Task: estimate the TM result for the neutral aluminum vacancy (site 1 of 2) in MgAl₄O₇ (space group #15) (simulation box of 48 atoms).
Answer: net magnetic moment of the simulation cell (spin only) 3 μB and maximum spin magnetic moment on a single atom 0.710 μB

Task: estimate the HSE result for the neutral strontium self-interstitial in Sr₂IrZn (space group #160) (28-atom cell, chemical potentials of the pure elements) (remark: doubtful: it includes the strain energy of another functional's geometry).
Answer: E_form 1.9 eV

Task: estimate the rigid-ion Morse (force field) result for the (001) face of monoclinic GeO₂ (space group #14) (9.6-Å-thick slab).
Answer: surface energy per unit area 2.0 J/m²

Task: estimate the HSE result for a cadmium dopant on a scandium site (next to 2 In, 2 Mg and 8 Sc) in MgSc₆In (space group #123) (substitution level 1/24).
Answer: energy of substitution -0.5 eV

Q: What does GGA-PBEsol give for the (100) face of LaRhGeO (space group #129) (4.1-Å-thick slab)?
A: The surface energy per unit area is 1.2 J/m².

Task: estimate the r²SCAN result for a (110) surface slab of NbRh₂Al (approx. thickness 8 Å, Cd instead of the outermost Al).
Answer: work function φ 4.5 eV

Task: estimate the GGA-PBEsol result for the (100) face of SrRh₂Sn₂ (space group #139) (6.6-Å-thick slab).
Answer: surface energy per unit area 1.2 J/m²

Q: What does r²SCAN+D3(BJ) give for a neutral Se vacancy (site 2 of 6) in Hf2Se3Te (space group Cm) (36-atom cell)?
A: The calculated largest gap near E_F is 0.468 eV and the calculated energy gap between occupied and unoccupied states is 0.000 eV.

Task: estimate the LDA result for the (001) face of Pd₄Ag₅ (space group #139) (4.0-Å-thick slab) (remark: doubtful: it includes the strain energy of another functional's geometry).
Answer: surface energy per unit area 1.8 J/m²

Task: estimate the r²SCAN result for an arsenic dopant on a silicon site (site 3 of 4) in ordered Sn₀.₁₂₅Ge₀.₆₂₅Si₀.₂₅ (space group #156) (As doping level: 25%).
Answer: density of states N(E) averaged over approximately E_F ± 0.4 eV 0.168 states/eV per atom

Q: What does r²SCAN give for the neutral palladium vacancy (site 1 of 2) in Pd₃Au₁₂In (space group #123) (simulation box of 32 atoms)?
A: The density of states N(E) averaged over approximately E_F ± 0.4 eV is 0.293 states/eV per atom.

Q: What does MACE-MPA-0 (machine-learned potential) give for BaSr2La4O9 (space group R3)?
A: The bulk modulus is 84 GPa.

Task: estimate the HISS result for a chlorine dopant on an oxygen site in rhombohedral LaCuO₃ (substitution level 1/24) (remark: doubtful: the cell isn't fully relaxed).
Answer: density of states N(E) averaged over approximately E_F ± 0.4 eV 0.074 states/eV per atom

Q: What does GGA-PBEsol give for a tin dopant on a tantalum site in monoclinic LaTaO₄ (space group #14) (substitution level 1/4)?
A: The energy of substitution is 6.8 eV.

Q: What does r²SCAN give for Zr₂NbSi₂ (space group #127)?
A: The mean atomic volume is 18 A^3/atom.

Q: What does MACE-MPA-0 (machine-learned potential) give for the neutral tin vacancy (site 2 of 4) in ordered SnS₁.₂₅Te₀.₇₅ (space group #6) (24-atom cell, chemical potentials of the pure elements) (remark: doubtful: it includes the strain energy of another functional's geometry)?
A: The E_form is 1.7 eV.

Task: estimate the TM result for a neutral O interstitial in Ta4NbMo3 (space group Pmmm) (32-atom cell, from the pure elements) (remark: doubtful: it includes the strain energy of another functional's geometry).
Answer: E_form -2.6 eV

Q: What does r²SCAN give for the (110) surface of TiWN (space group I41md) (6.0 Å film)?
A: The density of states N(E) averaged over approximately E_F ± 0.2 eV is 0.759 states/eV per atom.

Task: estimate the r²SCAN result for a (001) surface slab of BaIr₄In₆ (slab thickness of about 10 Å, surface indexed in the ordered cell).
Answer: work function φ 4.0 eV

Q: What does GGA-PBEsol give for U2Ir2Ga (space group P4/mbm)?
A: The mean atomic volume is 19 A^3/atom.

Q: What does GGA-PBEsol give for the (110) face of Y₂CoAg (space group #123) (4.7-Å-thick slab)?
A: The density of states N(E) averaged over approximately E_F ± 0.2 eV is 1.211 states/eV per atom, the spin polarization near E_F is -17.90 % and the maximum spin magnetic moment on a single atom is 0.515 μB.

Q: What does MS0 give for ordered Mg₀.₂Cd₀.₈S₀.₆Se₀.₄ (space group #160) (remark: doubtful: it includes the strain energy of another functional's geometry)?
A: The E_f is -0.8 eV atom⁻¹.

Task: estimate the HSE result for a neutral ruthenium antisite on the silicon site in NbRu₃Si₂ (space group #123) (24-atom cell, chemical potentials of the pure elements) (remark: doubtful: it includes the strain energy of another functional's geometry).
Answer: E_form 2.9 eV

Q: What does GGA-PBEsol give for the (001) face of ZrS₂ (space group #227) (12.9-Å-thick slab)?
A: The VBM depth below vacuum is 5.8 eV.
In the lab, ZrS2 (P-3m1) shows an ionisation energy of 6.9 eV (single crystal, (001) face, photoemission threshold).